Experimentally, HfSiO4 (I41/amd) has a volume of 10.73 Å³/atom (diffraction). Within SevenNet-l3i5 (machine-learned potential), tetragonal HfSiO4 (I4_1md, no. 109) is found to have an atomic volume of 10.4 Å³ per atom.
rhombohedral CuInGe2O6 (R3, no. 146) was studied in GGA-PBEsol, where its near-Fermi-level density of states (DOS, window half-width ≈ 0.4 eV) equals 0.669 states/eV per atom.
tetragonal YbCr4Al8 (I4/mmm, no. 139) was studied in PBEsol+SOC, where its near-Fermi-level density of states (DOS, window half-width ≈ 0.4 eV) equals 0.781 states/eV per atom.
The (11-20) surface of hexagonal TaMo2CN2 (P-6m2, no. 187) (4.3 Å thick film) was studied in optB88-vdW, where its near-Fermi-level density of states (DOS, window half-width ≈ 0.2 eV) equals 0.686 states/eV per atom.
Within vdW-DF3-opt1, the (001) surface of cubic CaInF6 (Fm-3m, no. 225) (12.9 Å thick film) is found to have a computed bandgap energy of 0.00 eV.
Within HSE06, the (100) surface of Sc2MnRh3 (Cmmm) (4.4 Å film) is found to have a magnetization M of 0.81 μ_B/atom.
Within r²SCAN, boron replacing carbon (site 3 of 3) in triclinic Sn3Si4C3 (P1, no. 1) (1/9 substitution) is found to have a substitutional energy of -0.72 eV.
Within MS-PBEl, a neutral tantalum vacancy (site 2 of 2) in hexagonal Ta3NbCo12 (P-6m2, no. 187) (48 atoms per supercell, pure elements as reference) (remark: doubtful: it includes the strain energy of another functional's geometry) is found to have a formation energy E_f of 3.96 eV.
Within HSE06, manganese replacing iron in D019 Fe3Ge (P6_3/mmc, no. 194) (1/18 substitution) is found to have a near-Fermi-level density of states (DOS, window half-width ≈ 0.4 eV) of 0.364 states/eV per atom, a spin polarisation of the electronic states near the Fermi level of -28.76 %, a net magnetic moment of the simulation cell (spin only) of 49.43 μB and a highest spin magnetic moment among all atomic sites of 3.493 μB.
Bromine replacing oxygen in B1 CaO (1/16 substitution) was studied in DD-PBE0 (remark: doubtful), where its net magnetic moment of the simulation cell (spin only) equals 0.250 μB and its highest spin magnetic moment among all atomic sites equals 0.011 μB.
Within r²SCAN, a neutral F interstitial in CdHgZnS3 (P3m1) (24-atom cell, from the pure elements) is found to have a formation energy E_f of -1.38 eV.
A neutral strontium vacancy (5-fold site) in orthorhombic Sr2CdAs2 (Cmc2_1, no. 36) (30 atoms per supercell, pure elements as reference) was studied in PET-OMat-S+D3(BJ) (machine-learned potential), where its formation energy E_f equals 4.48 eV.
Lanthanum replacing gadolinium in cubic GdNi2 (Fd-3m, no. 227) (1/8 substitution) was studied in r²SCAN, where its near-Fermi-level density of states (DOS, window half-width ≈ 0.4 eV) equals 0.583 states/eV per atom, its spin polarisation of the electronic states near the Fermi level equals 14.99 %, its net magnetic moment of the simulation cell (spin only) equals 49.91 μB and its highest spin magnetic moment among all atomic sites equals 6.886 μB.
Within GGA-PBEsol, Fe substituting for Al in BaAl2O4 (P6322) (25% Fe) is found to have a net magnetic moment of the simulation cell (spin only) of 5 μB and a highest spin magnetic moment among all atomic sites of 3.786 μB.
In the lab, ZnTe (cubic, F-43m) shows an electron affinity of 3.53 eV (298 K). Within r²SCAN, the (10-10) surface of hexagonal ZnTe (P6_3mc, no. 186) (7.4 Å thick film) is found to have an electron affinity (EA) of 3.54 eV.
Barium replacing lanthanum (next to 10 Mg and 3 Pd) in orthorhombic Mg4La2PtPd (Amm2, no. 38) (1/6 substitution) was studied in HSE06, where its near-Fermi-level density of states (DOS, window half-width ≈ 0.4 eV) equals 0.469 states/eV per atom.
Within GGA-PBEsol, the (101) surface of Cu4As (I4/m) (9.3 Å film) is found to have an E_vac − EF of 4.38 eV.
Within r²SCAN, the (110) surface of tetragonal Mo8Cr (I4/mmm, no. 139) (13.1 Å thick film) is found to have a specific surface energy of 2.98 J m⁻².
Within PET-OMAD-S (machine-learned potential), hexagonal Ba2Zn2SiSn (P-6m2, no. 187) is found to have a VRH shear modulus G of 27.16 GPa, a VRH Young's modulus of 66.66 GPa, a stiffness matrix element C11 of 87.91 GPa, a stiffness matrix element C12 of 25.08 GPa, a stiffness matrix element C13 of 23.73 GPa and a stiffness matrix element C33 of 54.69 GPa.
CsAu2As (Cmcm) was studied in HSE06, where its ΔHf equals -0.44 eV per atom.
Within GGA-PBEsol, the (100) surface of tetragonal In4GeS3 (I4/mmm, no. 139) (13.9 Å thick film) is found to have an E_vac − EF of 4.18 eV.
Gadolinium replacing lutetium in hexagonal FrLuS2 (P6_3/mmc, no. 194) (1/8 substitution) was studied in HSE06, where its computed maximum bandgap in the neighbourhood of the Fermi energy equals 2.826 eV, its computed HOMO-LUMO energy gap ΔEHL equals 2.826 eV, its net magnetic moment of the simulation cell (spin only) equals 7 μB and its highest spin magnetic moment among all atomic sites equals 7.010 μB.
orthorhombic TaNb2MoSe8 (Pmm2, no. 25) was studied in r2SCAN+rVV10, where its unit-cell parameter a equals 3.427 angstrom, its lattice parameter b equals 12.97 angstrom and its unit-cell parameter c equals 5.947 angstrom.
The (001) surface of monoclinic Sc2CrC2 (C2/m, no. 12) (16.5 Å thick film) was studied in r²SCAN, where its specific surface energy equals 2.14 J m⁻².
Within r2SCAN+SOC, tetragonal TaWGeSi3 (P4mm, no. 99) is found to have a near-Fermi-level density of states (DOS, window half-width ≈ 0.4 eV) of 0.220 states/eV per atom.
When PdSe2 (distorted pyrite-type orthorhombic, Pbca) is measured, the density is 6.77 g/cm³. PdSe2 (Pa-3) was studied in GGA-PBEsol, where its unit-cell parameter a equals 6.151 angstrom, its theoretical density equals 7.545 g/cm^3, its mean nearest-neighbor separation equals 2.489 angstrom and its average distance between Pd and its 6 nearest neighbours equals 2.571 angstrom.
Within HISS+SOC, the (010) surface of monoclinic MgHg2SeTe2 (Cm, no. 8) (6.8 Å thick film) is found to have an IP of 5.91 eV.
A 2D sheet of rhombohedral SrCdAsI (R-3m, no. 166) (1 ML) was studied in HSE12, where its IP equals 6.07 eV.
Within HSE06, the (110) surface of monoclinic Y4CoAg (C2/c, no. 15) (13.5 Å thick film) is found to have an E_vac − EF of 3.18 eV.
Within rev-vdW-DF2, lead replacing titanium in gamma-TiAl (1/16 substitution) is found to have a near-Fermi-level density of states (DOS, window half-width ≈ 0.4 eV) of 0.834 states/eV per atom.
The (001) surface of orthorhombic PtCu5Zn6 (Immm, no. 71) (17.2 Å thick film) was studied in HSE06, where its computed bandgap energy equals 0.00 eV.
Within WC, the (10-10) surface of trigonal Ti2TaC2N (P-3m1, no. 164) (10.6 Å thick film) is found to have a near-Fermi-level density of states (DOS, window half-width ≈ 0.2 eV) of 0.377 states/eV per atom.